WC predicts that PtNiGeSi (space group P4mm) has a density of states within about 0.2 eV of the Fermi level of 0.266 states/eV per atom and a mean Fermi velocity of 6.091 10⁵ m/s.
DFT-r2SCAN gives Ba$_{2}$HfZrO$_{6}$ (space group Fm$\bar{3}$m) (under 3 GPa) a volume of 14 Å³/atom.
PBE+U predicts that KTbCo$_{2}$F$_{8}$ (space group I422) has a formation energy of -3.1 eV/atom.
DFT (LDA) predicts that TiSSe (space group R3m) has a formation energy of -1.2 eV/atom.
r²SCAN+SOC gives antiperovskite Sc$_{3}$InN (space group Pm$\bar{3}$m) (under biaxial strain of -4.5% in the (001) plane) a density of states within about 0.2 eV of the Fermi level of 0.428 states/eV per atom.
DFT-PBEsol gives NaLaTiTaO$_{6}$ (space group F$\bar{4}$3m) (remark: doubtful) a density of states within about 0.2 eV of the Fermi level of 0.215 states/eV per atom.
DFT-PBEsol gives calcite-type FeBO$_{3}$ (remark: not the ground state) a volume of 9 Å³/atom. When it is measured, the volume is 8.95 Å³/atom (diffraction).
DFT-PBE gives CaNi4O8 (space group R-3m) (-3.6% biaxial strain in the (0001) plane, other dimensions held) (remark: doubtful) a density of states within about 0.4 eV of the Fermi level of 0.535 states/eV per atom and a spin polarisation near the Fermi level of 50.97 %.